Computed values

D019 V3Sn [P6_3/mmc, no. 194] (ε_biax = -1.5% in the (0001) plane, all other strains zero) was studied in PBEsol, where its computed electronic band gap equals 0.00 eV. In the lab, unstrained V3Sn (Pm-3n) shows a band gap of 0 eV (a metal, no gap).
Ga5AlN3As3 [P3m1, no. 156] was studied in HSE12s, where its computed electronic band gap equals 0.00 eV.
Within GW (G₀W₀@PBEsol), hexagonal lithium antimonide (biaxial ε∥ = +1.2%, (0001) plane) is found to have a computed electronic band gap of 1.13 eV. When Li3Sb (hexagonal, P63/mmc) is measured, the band gap is 1.0 eV (n-type).
CV2 [P-3m1] was studied in GW (G₀W₀@PBEsol), where its computed electronic band gap equals 0.00 eV. In experiments on VC0.5 (alloy, orthorhombic, Pbcn), the band gap is 0 eV (a metal, no gap).
Ti2TaV3C4 [P-3m1] (at 16 GPa) was studied in r²SCAN, where its computed electronic band gap equals 0.00 eV.
C6H18SSi2 [C2/c, no. 15] was studied in r²SCAN+rVV10, where its computed electronic band gap equals 5.09 eV.
chlorine [Cmce, no. 64] was studied in HSE06+D3, where its computed electronic band gap equals 4.39 eV.
ScInB2O6 [R-3, no. 148] was studied in GW (G₀W₀@r²SCAN), where its computed electronic band gap equals 6.45 eV.
Within HSE06, Sc4Pt3In [R-3m, no. 166] is found to have a computed electronic band gap of 0.00 eV.
Y3ScO6 [R3] (+1.6% uniaxial strain along [0001], other dimensions held) was studied in revM11, where its computed electronic band gap equals 11.63 eV.
CaInAlSe4 [I-4, no. 82] (biaxial ε∥ = -2%, (100) plane) was studied in HSE06, where its computed electronic band gap equals 3.27 eV.
NbHfPt2Te8 [C2/m, no. 12] was studied in HSEsol, where its computed electronic band gap equals 0.00 eV.
Within PBEsol, InMoN2 [Pmm2, no. 25] is found to have a computed electronic band gap of 0.00 eV.
zirconium orthosilicate [Cmmm, no. 65] was studied in GW (G₀W₀@HSE06), where its computed electronic band gap equals 3.82 eV. Experimentally, ZrSiO4 (I41/amd) has a band gap of 7.1 eV (estimate from synchrotron-excited luminescence spectra).
Within mBEEF, V4ZnC2As [P-6m2, no. 187] (under uniaxial strain of +1.5% in the [11-20] direction) is found to have a computed electronic band gap of 0.00 eV.
Ag8Ni [I4/mmm, no. 139] was studied in MVS, where its computed electronic band gap equals 0.00 eV.